DFT results

formula  symmetry  system  expt.  functional  remark  result
tetragonal NbP  I41md, #109  +1.5% isotropic strain within the (001) plane  unstrained NbP (I41md): highest zone-centre phonon = 391 cm⁻¹ (single crystal, Raman at room temperature)  DFT-PBEsol  without LO-TO splitting  highest optical phonon frequency at Γ 387 cm⁻¹
trigonal MnS5Zn4  P3m1, #156  -  -  PBE0  -  net magnetization 0.50 μB per atom
monoclinic AsGa4P2Sb  Cm, #8  -  -  GFN1-xTB (tight binding)  -  volume per atom 24.3 Å3/atom
hexagonal HfS2  P63/mmc, #194  -  -  PBE+D3(BJ)  -  volume per atom 21.5 Å3/atom
HfNbO4  P-4m2  -  -  PBE+rVV10L  -  volume per atom 11.0 Å3/atom
cubic CaTe2  Pa-3, #205  -  -  PET-OMat-S+D3(BJ) (machine-learned potential)  -  longitudinal sound velocity v_l (polycrystalline) 3.162 km s⁻¹; transverse elastic wave velocity in the polycrystal 1.460 km s⁻¹; elastic-constant Debye temperature T_D 150.1 K
orthorhombic Co2ErPrSi4  Immm, #71  -  -  DFT-PBE  -  lattice parameter a 4.087 Å; lattice parameter b 8.477 Å; c 15.62 Å
orthorhombic BaO6PbRu2  Imm2, #44  -  -  DFT (LDA)  -  calculated energy band gap 0.00 eV
cubic PbTiO3  Pm-3m  -  -  RPBE  -  calculated smallest valence-to-conduction band gap at the same k-point 1.731 eV
spinel Fe2O4Zn  -  in the ferromagnetic phase  Fe2O4Zn (spinel, Fd-3m): ordered moment = 4 μB (for Fe, extrapolated to 0 K)  DFT-PBEsol  doubtful  density of states within about 0.4 eV of the Fermi energy 1.016 states/eV per atom; highest spin moment of any atom 3.262 μ_B
ZnSiN2  R3m  -  -  PET-MAD-S 1.6 (machine-learned potential)  -  E_form -0.69 eV per atom
monoclinic CN7Ta8  Pm, #6  -  -  DFT-PBEsol  -  volume per atom 12.8 Å3/atom
AsGaSe2Te  Cm  on the lattice of SbGaSe2Te  -  HSE06+D3(BJ)  -  calculated smallest valence-to-conduction band gap at the same k-point 0.620 eV
tetragonal Hf2O8TiZr  P-42m, #111  -2.4% isotropic strain within the (001) plane  -  DFT-r2SCAN  -  average in-plane stress (σ_xx + σ_yy)/2 (tensile > 0) -12.56 GPa
monoclinic ordered Mg5Al1.5In0.5  Cm, #8  -  -  DFT-r2SCAN  -  volume per atom 21.5 Å3/atom
trigonal ordered AlSe0.5S0.5  P3m1, #156  -  -  r2SCAN+D3(BJ)  -  volume per atom 23.2 Å3/atom